DFT results

Formula & Symmetry & Case & experiment & Functional & Remark & Result \\
\hline
SrCa$_4$Mg & P4/mmm & - & - & WC & without LO-TO splitting & top zone-centre optical mode 205 cm⁻¹ \\
PbTiO3 & Amm2 & - & - & GW (G₀W₀@PBE) & - & computed smallest direct gap 4.076 eV \\
1T-vanadium diselenide & - & pressurized to 1.5 GPa & - & AM05+SOC & - & computed VBM–CBM gap 0.00 eV \\
NaBiPb2O6 & C2/m & - & - & r2SCAN meta-GGA & - & computed smallest direct gap 0.901 eV \\
zirconium germanate (ZrGeO$_4$) & Cm & lattice parameters set to TiGeO$_4$ values & - & r2SCAN meta-GGA & - & mean nearest-neighbor separation 1.811 Å; first-shell ⟨d⟩ at the Zr site 2.009 Å \\
ordered TaCoSi$_{0.5}$Ge$_{0.5}$ & Pm & lattice parameters set to Ta$_2$Pt$_2$SiGe values & - & HSE06 hybrid DFT & - & computed VBM–CBM gap 0.00 eV \\
ordered In$_{1.5}$Ga$_{1.5}$NAs$_2$ & P3m1 & - & - & SCAN & - & computed VBM–CBM gap 0.00 eV \\
YScIn2N4 & R3m & +3% biaxial strain in the (0001) plane & - & r2SCAN meta-GGA & - & unit-cell parameter a 3.429 Å; unit-cell parameter c 63.27 Å; crystal density 6.487 g/cm³; mean nearest-neighbor separation 2.359 Å; min. Sc–1NN distance 2.307 Å; d$_{max}$ from Sc to its first coordination shell 2.368 Å \\
Co$_6$PtNi & C2/m & - & - & PET-OMat-S (machine-learned potential) & - & E$_{form}$ -0.02 eV atom⁻¹ \\
ordered NaTaSe$_{1.5}$S$_{0.5}$ & P3m1 & - & - & DFT-LDA & - & E$_{form}$ -1.09 eV atom⁻¹ \\
CsNiO2 & Cmcm & no spin & - & r2SCAN meta-GGA & - & atomic volume 21.8 A^3/atom \\
RbK4CuSb2 & R-3m & - & - & M06-HF & - & computed VBM–CBM gap 5.21 eV \\
Pb$_2$CdS$_2$Se & Imm2 & - & - & HSE06 hybrid DFT & - & E$_{form}$ -0.58 eV atom⁻¹ \\
MnCoCd$_2$ & P4/mmm & - & - & HSE06 hybrid DFT & doubtful & frequency of the lowest Γ-point optical mode (negative values denote imaginary frequencies) 94.41 cm⁻¹ \\
CrO & P-62m & - & - & TASK & not the ground state & net spin moment 1.88 Bohr magnetons per atom \\
C$_{14}$H$_{18}$Ag$_2$Cl$_4$N$_2$ & C2/m & - & - & rVV10 & - & atomic volume 11.1 A^3/atom \\
MgCd3Te4 & R3m & - & - & mBJ & - & computed smallest direct gap 1.946 eV \\
rhodium monoarsenide (RhAs) & Pnma & under uniaxial strain of +1.6% in the [001] direction & unstrained RhAs (Pnma): volume = 15.09 Å³/atom (diffraction) & DFT (PBEsol) & - & atomic volume 15.4 A^3/atom \\
CoAu$_2$CuSn$_4$ & P3m1 & - & - & HISS & - & computed VBM–CBM gap 0.00 eV \\
UAu$_2$Sn & R$\bar{3}$m & - & - & DFT-LDA & - & average DOS within approximately ±0.4 eV of the Fermi level 1.882 states/eV per atom; maximum local spin moment 1.960 Bohr magnetons \\
Co2NbGe2 & I4/mmm & - & - & PET-OMat-S (machine-learned potential) & - & elastic modulus C$_{44}$ 51.93 GPa; Poisson's ratio ν$_H$ in the Hill approximation 0.341; longitudinal sound speed in the polycrystalline material 5.494 km/s; polycrystalline transverse sound velocity 2.699 km/s; θ$_D$ from elastic constants 373.6 K \\
UCoGa5 & P4/mmm & +2% uniaxial strain along [001] & - & r2SCAN+SOC & - & average DOS within approximately ±0.2 eV of the Fermi level 0.698 states/eV per atom; E$_{strain}$ 3.663 meV per atom; uniaxial stress (tension positive) 3.417 GPa \\
ordered AuGaS$_{1.5}$Te$_{0.5}$ & C2 & - & - & r2SCAN meta-GGA & - & E$_{form}$ -0.41 eV atom⁻¹ \\
CdPb$_4$SSe$_4$ & I4/m & - & - & r2SCAN meta-GGA & - & atomic volume 27.7 A^3/atom \\
Ti4Ta4TeSe3 & I4mm & on the lattice of Hf4Ta4TeSe3 & - & rVV10 & doubtful & elastic modulus C$_{11}$ 151.3 GPa; elastic modulus C$_{12}$ 19.08 GPa; elastic modulus C$_{33}$ 25.90 GPa; Poisson's ratio ν$_H$ in the Hill approximation 0.170; longitudinal sound speed in the polycrystalline material 2.934 km/s; θ$_D$ from elastic constants 217.4 K \\
orthorhombic tridymite (silica) & C222$_1$ & - & SiO2 (quartz, P3121): refractive index = 1.5 (rounded); SiO2 (α-quartz, P3121): exciton binding energy = 0.6 eV (single crystal, approximate, absorption edge minus first exciton peak) & HSE06+BSE & - & binding energy of the lowest zero-momentum exciton 1.368 eV; n(589 nm) with excitonic effects 1.536 \\
C13H12N2O2 & P-1 & at 2 GPa & - & rVV10 & - & frequency of the lowest Γ-point optical mode (negative values denote imaginary frequencies) 64.42 cm⁻¹ \\
NaAgBaCoV2O8 & P3m1 & - & - & revTPSS & - & average DOS within approximately ±0.4 eV of the Fermi level 0.202 states/eV per atom; spin polarization near the Fermi level -99.87 %; maximum local spin moment 2.559 Bohr magnetons \\
double perovskite tricalcium tungstate & - & - & volume = 12.91 Å³/atom (diffraction) & CHGNet 0.3.0 (machine-learned potential) & - & atomic volume 13.3 A^3/atom \\
Fe3Co3Ni4 & P3m1 & - & Fe3Co3Ni4 (alloy, Fm-3m): saturation moment per atom = 1.459 μB (saturation magnetisation from 60-300 K extrapolated to 0 K) & DFT-LDA & - & net spin moment 1.28 Bohr magnetons per atom \\
BaIr & Pnma & - & - & DFT (PBEsol) & - & E$_{form}$ -0.08 eV atom⁻¹ \\
C$_{18}$H$_4$Cl$_4$As$_4$S$_4$ & P$\bar{1}$ & under uniaxial strain of +3% in the [001] direction & - & r2SCAN+D3(BJ) & - & computed VBM–CBM gap 0.85 eV \\